Simulation summary

According to PBEsol, Si5GeC4 (Imm2, #44) (+1% uniaxial strain parallel to [100]) has a density of states within about 0.2 eV of the Fermi energy of 0.099 states/eV per atom, an E_strain of 0.822 meV/atom and a uniaxial stress (+ tensile, − compressive) of 1.263 GPa.
At the PBEsol level, CrAu6In (P4/mmm, #123) (magnetic moments reversed on every other (110) plane) shows an average volume per atom of 17.2 Å3/atom.
According to LAK, CoPd (R-3m) (at 10 GPa) has a magnetic moment of 1.12 μ_B/atom. When CoPd (Fm-3m) at ambient pressure is measured, the saturation moment per atom is 1.16 μB (extrapolated to 0 K and infinite field, magnetic induction).
At the PBEsol level, IrGe (Pnma, #62) (P = 12 GPa) shows an average volume per atom of 14.6 Å3/atom. Experiment gives IrGe (Pnma) at ambient pressure a volume of 15.37 Å³/atom (diffraction).
According to PBEsol, Cu2ZnSnSe2Te2 (P1, #1) (P1 configuration, 50% heteroatomic pairs) has a ρ of 5.934 g/cm^3, an average nearest-neighbour interatomic distance of 2.459 angstrom, a cell length a of 7.179 angstrom, a length of lattice vector b of 7.184 angstrom and a c-axis length of 8.333 angstrom.
According to LDA, SnTe (Pnma) has a median photon energy of the optical transitions of 2.012 eV.
At the PBEsol level, Li2HgSnS2Se2 (Fmm2, #42) (remark: without LO-TO splitting) shows an ω_max(Γ) of 395 1/cm.
At the HSE06 level, Hg2Zn3Se4Te (R3m, #160) (P = 4 GPa) shows a (V − V_0)/V_0 of -6.236 %.
According to r2SCAN, Y2Au3Si (Pmm2, #25) has a distance from Au to its farthest first-shell neighbor of 3.588 angstrom.
At the AM05 level, Rb2SiH5F (I4mm, #107) shows an average volume per atom of 15.4 Å3/atom.
At the HSE06 level, Pd5PtC2 (C2) shows a ΔE_f of 0.09 eV/atom.
At the HSE06 level, BaAlBO3F2 (P6_3/m, #176) (P = 12 GPa) shows a calculated smallest direct gap of 9.119 eV. Experimentally, BaAlBO3F2 (P-62c) at ambient pressure has an optical gap of 7.52 eV (UV absorption edge).
At the PBEsol level, La2Au6Tl (P-3m1, #164) shows a ΔE_f of -0.54 eV/atom.
According to MACE-MPA-0 (machine-learned potential), BaCo2Si (P6_3/mmc, #194) has a lowest ω_opt(Γ) (< 0 if imaginary) of 35.26 1/cm.
At the r2SCAN level, CH6BF4N3 (R3m, #160) (P = 3 GPa) shows an electron band mass of 2.09 m_0.
According to MS0, Sr2Bi2Se7 (Imma) (remark: doubtful: it includes the strain energy of another functional's geometry) has a ΔE_f of -0.78 eV/atom.